Computed values

[DFT-PBE] ScNbAs2Cl2 (P-6m2): calculated band gap = 0.00 eV
[DFT-PBEsol] In2GaAlO6 (R3), +2.4% biaxial strain in the (0001) plane: calculated band gap = 1.71 eV
[DFT (LDA)] natroxalate (NaCO₂): calculated band gap = 3.24 eV
[PBE+D3(BJ)] wurtzite GaSb, at 3 GPa: calculated band gap = 0.30 eV [measured: GaSb (P63mc): band gap 0.84 eV (nanostructure, monochromated valence EELS onset)]
[rev-vdW-DF2] GaN (#187): calculated band gap = 1.21 eV [measured: GaN (2H, P63mc): band gap 3.4 eV]
[r2SCAN+rVV10] zeta′-GaAg₂: calculated band gap = 0.00 eV
[AM05] Nb₂TaCO₂ (#8): calculated band gap = 0.00 eV
[DFT (LDA)] trigonal Se (P3221), +1.6% uniaxial strain along [11-20], other dimensions held: calculated band gap = 0.37 eV [measured: unstrained Se (P3121): band gap 1.8 eV (298 K)]
[DFT (LDA)] rhombohedral NbKO₃, +0.8% biaxial strain in the (0001) plane: calculated band gap = 1.67 eV
[DFT-PBEsol] RuMo₇N₈ (#164), -1.5% biaxial strain in the (0001) plane: calculated band gap = 0.00 eV
[GW (G0W0@PBE)] ordered W₀.₂₅Mo₀.₇₅S₂ (#187) (remark: doubtful: the k-points may have missed a band edge, or a crossing of bands): calculated band gap = 1.28 eV
[GW (G0W0@LDA)] Mg₂CaSb₂ (#164), -0.5% uniaxial strain along [11-20]: calculated band gap = 1.44 eV
[HSE06@PBE] rutile SnO2 (P42/mnm), -1% biaxial strain in the (001) plane: calculated band gap = 2.45 eV [measured: unstrained SnO2 (P42/mnm): band gap 3.5 eV (approximate)]
[GW (G0W0@PBE)] RuAs2 (Pnnm), on the lattice of FeAs2: calculated band gap = 0.83 eV [measured: unstrained RuAs2 (Pnnm): optical gap 0.8 eV (powder, 295 K, approximate, diffuse reflectance)]
[DFT-PBEsol] Ta₄CN₃ (#65): calculated band gap = 0.00 eV
[PBE0@PBE] ordered Na₀.₅Li₀.₅TaO₃ (#225), at 2.5 GPa: calculated band gap = 4.82 eV